NiAs (Cmc21): calculated and measured properties

Volume: calculated: PBEsol 13.86 Å³/atom; PBE 14.52 Å³/atom | experiment: 14.27 Å³/atom (diffraction)